compound & symmetry & system & expt. & method & result \\
\hline
Sb₂Se₂Te & R3̄m, #166 & - & - & DFT-HSE06 & calculated VBM–CBM gap 0.6 eV \\
F₆HfTl₂ & C2/c, #15 & - & - & an optimally tuned hybrid (PBE-based) & tuned short-range exact-exchange mixing parameter 56.9 %; quadratic spread of the Wannier function used to tune the functional 2.02 Å² \\
BeH₄Mg & I4₁/amd, #141 & - & - & DFT-r2SCAN & mass density 1.26 g cm⁻³; ΔE vs. competing phases 6 meV per atom; energy of cohesion 2.65 eV/atom \\
CaLu₂S₄ & Pnma, #62 & - & - & DFT-HSE06 & calculated VBM–CBM gap 2.7 eV \\
Na4FeO5 & P-1 & - & - & r2SCAN+U & calculated VBM–CBM gap 1.1 eV \\
(N4H4)(Cl2)2 & P-1 & - & - & r2SCAN+rVV10 & ΔH_f 0.0 eV/atom \\
InPd₆Ta & P4/mmm, #123 & - & - & DFT-r2SCAN & modulus of elasticity in shear 83 GPa; E-modulus 216 GPa \\
Sn & I4/mmm, #139 & - & Sn (Fd-3m): band gap 0 eV (at an unstated temperature) & DFT-r2SCAN & calculated VBM–CBM gap 0.0 eV \\
BaGaSn & P6₃/mmc, #194 & - & - & DFT-r2SCAN & K_0 39 GPa \\
MnO₂ & Pbcn, #60 & - & MnO2 (phase not stated): cohesive energy 1299.1 kJ/mol (298.15 K, atomisation enthalpy at 298 K); MnO2 (pyrolusite (β), P42/mnm): density 5.118 g/cm³ (298 K) & DFT-r2SCAN & mass density 5.33 g cm⁻³; ΔE vs. competing phases 15 meV per atom; energy of cohesion 4.96 eV/atom \\
Li₂O₃Re & R3̄c, #167 & - & - & r2SCAN+rVV10 & mass density 7.90 g cm⁻³; ΔE vs. competing phases 116 meV per atom; energy of cohesion 5.18 eV/atom \\
Br₆CaSr₂ & R3̄, #148 & - & - & DFT-HSE06 & calculated VBM–CBM gap 5.6 eV \\
Mn₂S₃Tl₁₅ & R3̄m, #166 & - & - & the learned potential PET-OMATPES, at its own relaxed structure and not DFT's & MLIP-relaxed volume 27.59 A^3/atom; MLIP formation energy (MLIP-relaxed structures) -0.263 eV/atom; formation energy with respect to competing phases, with relaxations and energies from the same ML interatomic potential 18 meV per atom \\
CuF₄K₂ & Cmce, #64 & - & - & DFT-r2SCAN & calculated smallest direct gap 1.44 eV \\
CeMg₂Si₂ & P4/mmm, #123 & - & - & DFT-r2SCAN & magnetic moment 0.0 μB/atom \\
Ga₃Gd₂Ge & P6̄m2, #187 & - & - & DFT-r2SCAN & V/N 21 A^3/atom \\
BrCdI & R3m, #160 & - & - & DFT-HSE06 & calculated smallest direct gap 3.19 eV \\
ellisite (Tl3AsS3) & R3m & - & - & DFT-PBE & magnetic moment 0.0 μB/atom \\
Fe₄HfLu & F4̄3m, #216 & transition: Curie & - & PBE linear response, mean field & mean-field Curie temperature from linear-response theory 1156 K \\
HfTa₂V₆ & Imma, #74 & - & - & DFT-PBE & modulus of elasticity in shear 26 GPa; E-modulus 75 GPa \\
As₂FeRbZn & I4̄m2, #119 & - & - & r2SCAN+rVV10 & V/N 23 A^3/atom \\
EuO₆Sr₂W & P2₁/c, #14 & - & - & DFT-r2SCAN & ΔH_f -3.0 eV/atom \\
BiPb₄Pt₃ & P6₃/mmc, #194 & - & - & DFT-r2SCAN & K_0 88 GPa \\
Bi2O2ICl & P4mm & - & - & r2SCAN+rVV10 & mass density 7.86 g cm⁻³; ΔE vs. competing phases 12 meV per atom; energy of cohesion 3.55 eV/atom \\